[r2SCAN] α-SnS [Pnma], +2% uniaxial strain along [001]: V/N = 25.8 Å³/atom; vs measured: unstrained SnS (Pnma): volume = 24.54 Å³/atom (diffraction)
[HSE06] tetragonal TiTaMoRu [P4mm, #99] (remark: doubtful: it includes the strain energy of another functional's geometry): formation energy per atom = -0.50 eV/atom